DFT results

compound & space group & system & theory & remark & result & measured \\
\hline
InGaNAs & P3m1, #156 & (11$\bar{2}$0) in-plane biaxial strain of +1%, no out-of-plane cell relaxation & MACE-MPA-0 (machine-learned potential) & - & E(ε) − E(0) 1.925 meV/atom; mean in-plane stress (negative in compression) 1.550 GPa & - \\
cadmium zinc telluride (CdZn$_2$Te$_3$) & I$\bar{4}$m2, #119 & shear strain of +4.5% between the [001] and [110] directions & r2SCAN+D3(BJ)-ATM & - & E(ε) − E(0) 5.159 meV/atom; shear stress τ 1.214 GPa & - \\
Ba2SnPbO6 & Fm-3m & +2% biaxial strain in the (001) plane & r2SCAN & - & E(ε) − E(0) 9.503 meV/atom; mean in-plane stress (negative in compression) 5.214 GPa & - \\
sodium lithium iron fluoride (NaLiFe$_2$F$_6$) & Amm2, #38 & [100] axis strained uniaxially by +0.5% & PBEsol+U & - & magnetic moment per atom 0.8 μB/atom & - \\
ordered CsI$_{0.5}$Br$_{0.5}$ & Fm$\bar{3}$m, #225 & (001) in-plane biaxial strain of +1.6%, no out-of-plane cell relaxation & SevenNet-0 (machine-learned potential) & without LO-TO splitting & maximum zone-center phonon frequency (no LO-TO splitting) 55 1/cm & - \\
ordered Sn$_{0.75}$Si$_{0.25}$O$_2$ & Pmmm, #47 & biaxial ε$_∥$ = +2%, (010) plane & rigid-ion Morse (force field) & - & average volume per atom 11 Å³ per atom & - \\
P & Cmce & +1.6% biaxial strain in the (010) plane & PBE+D3(BJ) & - & average volume per atom 18 Å³ per atom & unstrained P (Cmce): volume = 19.03 Å³/atom (293 K, diffraction) \\
ordered Cd$_{0.5}$Zn$_{0.5}$Cl$_2$ & I$\bar{4}$, #82 & - & PBE & - & formation energy -1.1 eV atom⁻¹ & - \\
WMo3Se2Te6 & Pm & - & HSE06@PBE & - & calculated E$_g$ (direct) 1.279 eV & - \\
Sb$_6$C$_5$O$_5$ & Cm, #8 & - & LDA & - & electron effective mass 0.46 m₀ & - \\
Al2O3 & R3m & -1.5% uniaxial strain along [11-20] & PBE & - & average volume per atom 9 Å³ per atom & unstrained Al2O3 (R-3c): volume = 8.49 Å³/atom (diffraction) \\
barium lead phosphide (BaPbP) & P$\bar{6}$m2, #187 & - & PBE & - & formation energy -0.5 eV atom⁻¹ & - \\
scandium aluminum boride (ScAlB$_4$) & Pmmm, #47 & - & PET-OMat-S (machine-learned potential) & - & formation energy -0.5 eV atom⁻¹ & - \\
Sn3Si5 & Cm & - & r2SCAN+rVV10 & - & DOS near E$_F$ (about ±0.2 eV) 0.115 states/eV per atom & - \\
ordered AlP$_{0.25}$As$_{0.75}$ & Pmm2, #25 & biaxial ε$_∥$ = -0.8%, (001) plane & r2SCAN & - & E(ε) − E(0) 1.159 meV/atom; mean in-plane stress (negative in compression) -1.029 GPa & - \\
chromium molybdenum nitride (Cr$_2$MoN$_3$) & P$\bar{6}$2m, #189 & P$\bar{6}$2m ordering, 42% unlike pairs & r2SCAN & doubtful: it includes the strain energy of another functional's geometry & total energy minus that of the P$\bar{6}$2m configuration in which 50% of pairs are unlike -82.16 meV/atom & - \\
K$_3$Cl$_2$Br & Immm, #71 & - & PBE & - & formation energy -1.9 eV atom⁻¹ & - \\
ordered Mg$_{0.5}$Zn$_{0.5}$Se & P6$_3$mc, #186 & biaxial ε$_∥$ = +2.4%, (0001) plane & LDA & - & unit-cell parameter a 4.139 Å; unit-cell edge length c 13.04 Å; theoretical density 4.250 g/cc; mean nearest-neighbour distance 2.467 Å; shortest bond length from Se to its first coordination sphere 2.423 Å; first-shell Se bond distance (max.) 2.560 Å & - \\
yttrium scandium nitride (Y$_2$Sc$_3$N$_5$) & C2/m, #12 & [100] axis strained uniaxially by -3% & PBEsol & - & E(ε) − E(0) 12.21 meV/atom; axial stress under uniaxial loading (tensile positive) -10.13 GPa & - \\
GeSiO4 & Cmmm & -0.8% uniaxial strain along [100] & rigid-ion Morse (force field) & - & E(ε) − E(0) 0.624 meV/atom; axial stress under uniaxial loading (tensile positive) -2.848 GPa & - \\
cadmium tin telluride (CdSnTe$_3$) & R3m, #160 & [1$\bar{1}$00] axis strained uniaxially by +4.5% & PBE & - & mean lateral strain ε$_{lat}$ -1.395 % & - \\
ScCuS2 & P3m1 & - & SevenNet-l3i5 (machine-learned potential) & - & formation energy -1.3 eV atom⁻¹ & - \\
YHF & F$\bar{4}$3m, #216 & at p = 12 GPa & PBEsol & without LO-TO splitting & maximum zone-center phonon frequency (no LO-TO splitting) 1087 1/cm & - \\
HfSeTe & - & 2D sheet & PBE & - & unit-cell parameter a 3.871 Å; mean nearest-neighbour distance 2.756 Å; geometric thickness (center to center of the outermost atoms) 3.338 Å & - \\
barium zirconium tin oxide (Ba$_2$ZrSnO$_6$) & Fm$\bar{3}$m, #225 & at p = 6 GPa & PBEsol & - & average volume per atom 14 Å³ per atom & - \\
NiMn & Amm2 & at 5 GPa & PBEsol & - & DOS near E$_F$ (about ±0.4 eV) 1.277 states/eV per atom; largest local spin magnetic moment μ$_{spin}$ 1.738 μ_B & - \\
lutetium scandium silicide (Lu$_2$Sc$_2$Si$_3$) & P$\bar{6}$m2, #187 & - & PET-OMAD-S (machine-learned potential) & - & arithmetic mean of the Voigt and Reuss shear moduli 15.57 GPa; aggregate Young's modulus Y (VRH) 43.36 GPa; stiffness matrix element C11 91.65 GPa; stiffness matrix element C12 67.15 GPa; stiffness matrix element C13 51.24 GPa; stiffness matrix element C33 85.44 GPa & - \\
mercury tin sulfide (HgSnS$_3$) & R$\bar{3}$, #148 & - & PBE+D3(BJ) & doubtful & directional harmonic mean hole mass ⟨1/m$_h$*⟩⁻¹ 0.432 m₀ & - \\
alpha-Si3N4 & P31c & +1.6% uniaxial strain along [11-20] & PBE0@PBE & - & calculated E$_g$ 6.6 eV & unstrained Si3N4 (P31c): optical gap = 5.6 eV (powder, diffuse reflectance edge) \\
CSi$_2$O$_6$ & C2, #5 & - & HSE06 & - & calculated E$_g$ (direct) 8.425 eV & - \\
ZnCdHfGeO$_6$ & R3, #146 & biaxial ε$_∥$ = +2.25%, (0001) plane & PBE & - & unit-cell parameter a 5.464 Å; unit-cell edge length c 13.54 Å; theoretical density 7.471 g/cc; mean nearest-neighbour distance 2.007 Å; shortest bond length from O to its first coordination sphere 1.942 Å; first-shell O bond distance (max.) 2.209 Å & - \\
indium gallium aluminum arsenide (InGaAlAs$_3$) & P3m1, #156 & - & rSCAN & - & average volume per atom 25 Å³ per atom & - \\